spherocobaltite (cobaltous carbonate) / LDA / lattice constant a 4.528 Å / lattice constant c 14.204 Å [expt.: a = 4.662, c = 14.955 Å (powder, X-ray diffraction)]
erbium trichloride (ErCl3) (space group C2/m) / r²SCAN / lattice constant a 6.823 Å / lattice constant b 11.787 Å / lattice constant c 6.579 Å / cell angle β 109.69 degrees
tetragonal europium(III) vanadate (space group I4_1/amd) / B3LYP / lattice constant a 7.302 Å / lattice constant c 6.402 Å [expt.: a = 7.241, c = 6.368 Å (zircon, 300 K, powder XRD)]
orthorhombic chromium monoarsenide / HSE06 / formation energy -0.4 eV/atom
B2 ZrCo (space group Pm-3m) / r²SCAN / spin moment of Zr 0.22 μB / spin moment of Co 1.50 μB
β-cadmium tellurite (space group Pnma), at the r2SCAN geometry / LC-ωPBE / computed band gap 8.9 eV [expt.: CdTeO3 (phase not stated): band gap = 3.9 eV (direct)]
KI (space group Fm-3m) / PBE0 / formation energy -1.6 eV/atom [expt.: formation enthalpy = -330 kJ/mol (298 K, thermochemical table)]
Ni2P (space group P-62m) / vdW-DF3-opt2 / magnetic moment 0.0 μB/atom
Ba2SmInSe5 (space group Cmc2_1) / PBE / volume 31 Å³/atom [expt.: volume = 29.67 Å³/atom (153 K, diffraction)]
L12 FePt3 (space group Pm-3m) / HSEsol / volume 14 Å³/atom [expt.: volume = 14.42 Å³/atom (diffraction)]
L21 Ru2MnSi / r2SCANh (remark: in its own antiferromagnetic order) / magnetic moment 0.0 μB/atom
inverse spinel CuFe2O4 (space group Imma) / HSE06+D3 (remark: D3 may have made this false) / static dielectric constant 15 [expt.: CuFe2O4 (I41/amd): static permittivity = 8.65 (298 K, at 6.6 cm wavelength, slowly cooled)]
Sr2ZnSn2OS6 (space group P-42_1m), at the r2SCAN geometry / G₀W₀@r2SCAN / computed band gap 3.8 eV [expt.: band gap = 3.52 eV (tetragonal)]
FeB-type hafnium monosilicide / PBE / lattice constant a 6.900 Å / lattice constant c 5.249 Å [expt.: a = 6.889, b = 3.772, c = 5.223 Å (diffraction, on the paper's own axes)]
antifluorite dimagnesium plumbide / LDA / volume 26 Å³/atom [expt.: volume = 26.62 Å³/atom (diffraction)]
cubic scandium(III) oxide, at the r2SCAN geometry / r2SCANh / computed least direct gap 5.38 eV [expt.: band gap = 6.0 eV (approximate)]
Ba3NiSb2O9 (space group P6_3mc) / r²SCAN (remark: in its own antiferromagnetic order) / magnetic moment 0.0 μB/atom
disodium peroxide (Na2O2) (space group P-62m) / rVV10 / lattice constant a 6.219 Å / lattice constant c 4.465 Å [expt.: a = 6.208, c = 4.46 Å (diffraction)]
palladium (Pd) / SCAN / lattice constant a 3.899 Å [expt.: a = 3.89 Å (cubic)]
calcite-type gallium orthoborate / BEEF-vdW / lattice constant a 4.638 Å / lattice constant c 14.479 Å [expt.: a = 4.571, c = 14.192 Å (single crystal, 293 K, single-crystal X-ray diffraction)]
gallium monophosphide (GaP), at the r2SCAN geometry / r2SCAN with independent particles and G0W0's gap, at long wavelengths / refractive index 2.95 / birefringence 0.000 [expt.: refractive index = 3.45 (zincblende, 298 K)]
perovskite barium zirconium trisulfide / PBE / lattice constant a 7.162 Å / lattice constant b 10.032 Å / lattice constant c 7.030 Å [expt.: a = 7.061, b = 9.977, c = 7.014 Å (powder XRD, on the paper's own axes)]
stibnite Sb2S3 (space group Pnma) / r2SCAN+D3 / volume 25 Å³/atom [expt.: volume = 24.16 Å³/atom (diffraction)]
SrBi2O6 (space group P-31m) / r2SCAN+D4 / volume 16 Å³/atom [expt.: volume = 15.77 Å³/atom (diffraction)]